## RhAsS (P213)
HSE results
computed energy gap: 1.96 eV
observed: RhAsS (phase not stated): band gap = 1.2 eV

## MnPd2Sn (Fm-3m)
PBEsol+DMFT results
computed energy gap: 0.00 eV

## WSnSrO6 (P312, trigonal)
r²SCAN results
cell length a: 5.340 angstrom
lattice parameter c: 5.284 angstrom
crystallographic density D_x: 6.187 g/cm³
average nearest-neighbor distance: 2.013 angstrom

## CuPtSc (I4mm, tetragonal)
WC results
electronic density of states near the Fermi level (within about 0.2 eV): 0.530 states/eV per atom
average v_F: 4.289 10⁵ m/s

## PtRu (P-3m1, trigonal), on the lattice of RuNi
r²SCAN results
basal-plane ρλ: 4.543 10⁻¹⁶ Ω m²
ρλ along the c-axis: 5.356 10⁻¹⁶ Ω m²

## Ba2Zn2SiIn (P-6m2, hexagonal)
r²SCAN results
volume: 29.8 Å^3/atom

## Cd4Hg2S4TeSe (P1), +1.5% biaxial strain in the (001) plane
GGA-PBEsol results
volume: 27.3 Å^3/atom

## FeAl (Pm-3m)
HSE results
remark: doubtful: this method may have relaxed the cell to another structure than the given one
volume: 13.6 Å^3/atom
observed: volume = 12.32 Å³/atom (diffraction)

## ZnIrMo2 (P4/mmm, tetragonal)
SevenNet-0 (machine-learned potential) results
compression modulus: 253 GPa

## SnZn2CaSi (I-4m2, tetragonal)
r²SCAN results
enthalpy of formation: -0.20 eV atom⁻¹

## In2Ga4PSb5 (P3m1, trigonal)
TPSSh results
computed direct gap E_g,dir: 0.242 eV

## CrInCaF6 (P312, trigonal)
LDA results
directionally averaged hole effective mass (harmonic mean): 2.663 mₑ
maximum local spin moment: 2.699 μB

## ZnCaF5 (C2/c, monoclinic)
GGA-PBEsol results
enthalpy of formation: -2.62 eV atom⁻¹

## Al2InN3 (Cc, monoclinic)
GGA-PBEsol results
static dielectric constant: 10.0

## orthorhombic PbO
r2SCAN+rVV10 results
volume: 19.2 Å^3/atom
observed: volume = 19.30 Å³/atom (diffraction)

## Ac4Se3STe2 (Cm, monoclinic), +1% uniaxial strain along [010], other dimensions held
HSE results
computed direct gap E_g,dir: 3.040 eV